Computed values

triclinic manganese(III) arsenate (MnAsO4) in #2 by r²SCAN+U -> maximum magnetic moment on an individual atom 3.27 Bohr magnetons, magnetization 0.00 T, E(lowest non-FM order) − E(FM) -8 meV per magnetic atom
orthorhombic UTaCN in #62 by r²SCAN -> maximum magnetic moment on an individual atom 1.27 Bohr magnetons, magnetization 0.00 T, magnitude of the spin polarisation of the Fermi-level density of states 0.0 %, E(lowest non-FM order) − E(FM) -6 meV per magnetic atom
cubic digadolinium carbide (Gd2C) in #227 by r²SCAN -> maximum magnetic moment on an individual atom 7.13 Bohr magnetons, magnetization 2.66 T, magnitude of the spin polarisation of the Fermi-level density of states 46 %, E(lowest non-FM order) − E(FM) 80 meV per magnetic atom; vs experiment: Gd2C (anti-CdCl2-type layered rhombohedral, R-3m): saturation moment per atom 5.2 μB (single crystal, 2 K, vibrating sample magnetometry)
cubic Ba2FeCl6 in #225 by GGA-PBE -> maximum magnetic moment on an individual atom 3.38 Bohr magnetons, magnetization 0.00 T, E(lowest non-FM order) − E(FM) -416 meV per magnetic atom
cubic LiBeCr4O8 in #216 by r²SCAN+U (remark: the magnetic order is undecided) -> maximum magnetic moment on an individual atom 2.33 Bohr magnetons, magnetization 0.45 T, magnitude of the spin polarisation of the Fermi-level density of states 100 %, E(lowest non-FM order) − E(FM) -35 meV per magnetic atom
tetragonal TbMnSi in #129 by r²SCAN (remark: 4f moments left out) -> maximum magnetic moment on an individual atom 3.60 Bohr magnetons, magnetization 0.00 T, magnitude of the spin polarisation of the Fermi-level density of states 0.0 %, E(lowest non-FM order) − E(FM) -177 meV per magnetic atom; vs experiment: ordered moment 8.45 μB (for Tb, 2 K, neutron powder diffraction)
MnGa4N5 in I-4 by GGA-PBE -> maximum magnetic moment on an individual atom 3.08 Bohr magnetons, magnetization 0.39 T, magnitude of the spin polarisation of the Fermi-level density of states 100 %, E(lowest non-FM order) − E(FM) 34 meV per magnetic atom
cubic MgMnN2 in #227 by GGA-PBE -> maximum magnetic moment on an individual atom 2.38 Bohr magnetons, magnetization 0.00 T, E(lowest non-FM order) − E(FM) -55 meV per magnetic atom
MnTcI6 in P-31m by r²SCAN+U+rVV10 (remark: the magnetic order is undecided) -> maximum magnetic moment on an individual atom 4.53 Bohr magnetons, magnetization 0.08 T, E(lowest non-FM order) − E(FM) -59 meV per magnetic atom
tetragonal Rb2MnPtF6 in #139 by r²SCAN+U -> maximum magnetic moment on an individual atom 4.07 Bohr magnetons, magnetization 0.00 T, E(lowest non-FM order) − E(FM) -9 meV per magnetic atom
orthorhombic NaCuMn3Se4 in #31 by r²SCAN -> maximum magnetic moment on an individual atom 4.18 Bohr magnetons, magnetization 0.00 T, E(lowest non-FM order) − E(FM) -197 meV per magnetic atom
tetragonal ScCoSn in #139 by r²SCAN (remark: the magnetic order is undecided) -> maximum magnetic moment on an individual atom 1.10 Bohr magnetons, magnetization 0.00 T, magnitude of the spin polarisation of the Fermi-level density of states 0.0 %, E(lowest non-FM order) − E(FM) -1.5 meV per magnetic atom
Ta3Mn3C in P4mm by r²SCAN -> maximum magnetic moment on an individual atom 3.72 Bohr magnetons, magnetization 0.31 T, magnitude of the spin polarisation of the Fermi-level density of states 17 %, E(lowest non-FM order) − E(FM) -97 meV per magnetic atom
rhombohedral barium chromate(V) (Ba3Cr2O8) in #166 by r²SCAN (remark: the magnetic order is undecided) -> maximum magnetic moment on an individual atom 0.74 Bohr magnetons, magnetization 0.11 T, E(lowest non-FM order) − E(FM) 0.0 meV per magnetic atom
tetragonal Mg4NiO5 in #87 by r²SCAN+U -> maximum magnetic moment on an individual atom 1.68 Bohr magnetons, magnetization 0.00 T, E(lowest non-FM order) − E(FM) -47 meV per magnetic atom
MgNi3O6 in R3 by r²SCAN+U -> maximum magnetic moment on an individual atom 1.58 Bohr magnetons, magnetization 0.25 T, E(lowest non-FM order) − E(FM) 11 meV per magnetic atom